| crystal | symmetry | theory | result | experimental value |
|---|---|---|---|---|
| Pb2LiCs | Fd-3m | r²SCAN | atomic volume 39.7 A^3/atom | - |
| NbKTeO6 | Pnma | r²SCANh | formation enthalpy -2.04 eV/atom | - |
| ReMo2Si6 | I4/mmm | r²SCAN | magnetic moment 0.00 μB per atom | - |
| cubic ScB12 | - | GGA-PBE | formation enthalpy -0.21 eV/atom | - |
| LuCs2Cl5 | Fddd | GGA-PBE | D_calc 2.93 g cm⁻³; formation energy ΔE_cp relative to the most competing phases 48 meV per atom; cohesive energy per atom 3.77 eV/atom | - |
| CsMgAuS2 | Cmme | r²SCAN | formation enthalpy -1.22 eV/atom | - |
| CuK2P | Cmcm | DD-RSH-CAM with spin-orbit coupling | calculated E_g^dir − E_g (DD-RSH-CAM) 0.14 eV | - |
| Al5Ru2Ce | Immm | GGA-PBE | D_calc 5.60 g cm⁻³; formation energy ΔE_cp relative to the most competing phases 135 meV per atom; cohesive energy per atom 4.89 eV/atom; Fermi-level density of states 0.87 per eV per atom | - |
| NaInF4 | P2/c | HSE06 | atomic volume 14.5 A^3/atom | - |
| FeAgRb2Br6 | I4/m | r²SCAN+rVV10 | atomic volume 29.7 A^3/atom | - |
| Ti4Nb9 | I4/m | r²SCAN | D_calc 7.42 g cm⁻³; cohesive energy per atom 5.84 eV/atom; Fermi-level density of states 1.637 per eV per atom | - |
| Mo2CoS4 | C2/m | r²SCAN | atomic volume 15.8 A^3/atom | volume 15.82 Å³/atom (diffraction) |
| Zr2Br3Cl | Cm | r²SCAN+rVV10 | formation enthalpy -1.62 eV/atom | - |
| FeMnHf | Imma | GGA-PBEsol | formation enthalpy -0.28 eV/atom | - |
| Cs3TaO8 | I-42m | r²SCAN | atomic volume 19.1 A^3/atom | - |
| AlRbF4 | Pmmn | r²SCAN | D_calc 3.83 g cm⁻³; formation energy ΔE_cp relative to the most competing phases -20 meV per atom; cohesive energy per atom 4.96 eV/atom | - |
| ZrYbF6 | Fm-3m | r²SCAN | formation enthalpy -4.04 eV/atom | - |
| EuCs2F6 | I4/mmm | r²SCAN | atomic volume 22.4 A^3/atom | - |
| BeCa3ON2 | P4/mmm | HSE06 | calculated lowest direct bandgap 2.37 eV | - |
| Pt3Th3As4 | I-43d | GGA-PBE | magnetic moment 0.00 μB per atom | - |
| RhTeI | C2/m | HSE06 | calculated bandgap 1.00 eV | - |
| ZrCdTlF7 | Cmcm | r²SCAN | formation enthalpy -3.19 eV/atom | - |
| Os2TiSi | Fm-3m | r²SCAN | modulus of elasticity in shear 157 GPa; modulus of elasticity 400 GPa | - |
| triclinic CaGe2O5 | - | r²SCAN | D_calc 4.85 g cm⁻³; formation energy ΔE_cp relative to the most competing phases -11 meV per atom; cohesive energy per atom 5.29 eV/atom | CaGe2O5 (phase not stated): density 4.86 g/cm³ |
| Co2ScAs | Fm-3m | r²SCAN | formation enthalpy -0.40 eV/atom | - |
| alpha-V2O5 | Pmmn | r²SCAN | D_calc 3.39 g cm⁻³; formation energy ΔE_cp relative to the most competing phases 9 meV per atom; cohesive energy per atom 5.83 eV/atom | density 3.36 g/cm³ (293 K), cohesive energy 5.6292 eV per atom (0 K) |
| TlScP2S7 | C2 | r²SCAN+rVV10 | atomic volume 24.0 A^3/atom | - |
| UO2Br | Cmcm | r²SCAN+rVV10 | D_calc 7.00 g cm⁻³; formation energy ΔE_cp relative to the most competing phases -50 meV per atom; cohesive energy per atom 6.24 eV/atom | - |
| Sn2Cu2Sr | P4/nmm | r²SCAN | D_calc 6.80 g cm⁻³; formation energy ΔE_cp relative to the most competing phases 22 meV per atom; cohesive energy per atom 3.57 eV/atom; Fermi-level density of states 0.39 per eV per atom | - |
| Fe3PtN | Pm-3m | r²SCAN | atomic volume 11.4 A^3/atom | - |
| CoNiF6 | P21/c | r²SCAN+U | D_calc 4.29 g cm⁻³; formation energy ΔE_cp relative to the most competing phases 17 meV per atom | - |
| CNCl3 | Pnma | r²SCAN+rVV10 | magnetic moment 0.00 μB per atom | - |